| Crystal | Space group | System | Theory | Remark | Volume [Å³/atom] | experimental value |
|---|---|---|---|---|---|---|
| SbSiSe | P4/nmm | - | r²SCAN+rVV10 | - | 22.4 | - |
| Zr4GaSiC2 | P-6m2 | - | r2SCAN meta-GGA | - | 16.6 | - |
| Hf2Ir2CoNiAl2 | P-4m2 | - | SevenNet-l3i5 (machine-learned potential) | doubtful: it relaxed to a cell whose proportions differ from the given one's by over 8% | 15.0 | - |
| TiAlMo5 intermetallic | Fmm2 | at 3 GPa | HSE06 hybrid DFT | - | 15.2 | - |
| MoCo2Ti intermetallic | I4/mmm | at 2.5 GPa | PET-OMat-S (machine-learned potential) | - | 12.8 | - |
| yttrium gallium bromide YGaBr6 | Fm-3m | - | LAK | - | 38.1 | - |
| ilmenite-type ZnSiO3 | R-3 | -1% biaxial strain in the (10-10) plane | HSE06 hybrid DFT | - | 8.9 | unstrained ZnSiO3 (C2/c): volume = 11.05 Å³/atom (diffraction) |
| MoFe2Pt3 intermetallic | P4/mmm | -2.4% biaxial strain in the (001) plane | EAM (force field) | - | 13.7 | - |